Computed values

Within GGA-PBEsol, orthorhombic ScNbMo2Fe2 (Imm2, orthorhombic) ([010] axis strained by +1%, remaining dimensions unchanged) is found to have an average nearest-neighbor distance of 2.617 angstrom, a shortest center-to-vertex distance in the Nb coordination polyhedron of 2.874 angstrom and a longest Nb bond length in the first coordination shell of 3.148 angstrom.
rhombohedral CdPbSSe (R3m, rhombohedral) was studied in PET-OMat-S+D3(BJ) (machine-learned potential), where its formation energy equals -0.45 eV per atom.
rhombohedral CsKF2 (R-3m, rhombohedral) was studied in LDA (remark: doubtful), where its directionally averaged hole effective mass (harmonic mean) equals 2.721 mₑ.
elpasolite cesium sodium yttrium chloride was studied in GGA-PBE, where its electron effective mass equals 1.70 mₑ.
trigonal PtS2 (platinum disulfide) (P-3m1, trigonal) (under biaxial strain of +2% in the (0001) plane) was studied in LDA (VWN), where its calculated E_gap equals 0.00 eV. When unstrained PtS2 (P-3m1) is measured, the band gap is 0.95 eV.
orthorhombic LiZrNbAu (Pmm2, orthorhombic) was studied in SevenNet-l3i5 (machine-learned potential), where its cell volume per atom equals 18.3 A^3/atom.
Within MACE-MPA-0 (machine-learned potential), trigonal MgCd2CoO4 (P3m1, trigonal) (remark: not the ground state) is found to have a compression modulus of 101 GPa.
Within GGA-PBEsol, hcp hafnium (P63/mmc, hexagonal) (under biaxial strain of -1.5% in the (10-10) plane) is found to have a cell volume per atom of 21.1 A^3/atom. Measurements on unstrained Hf (P63/mmc) find a volume of 22.35 Å³/atom (diffraction).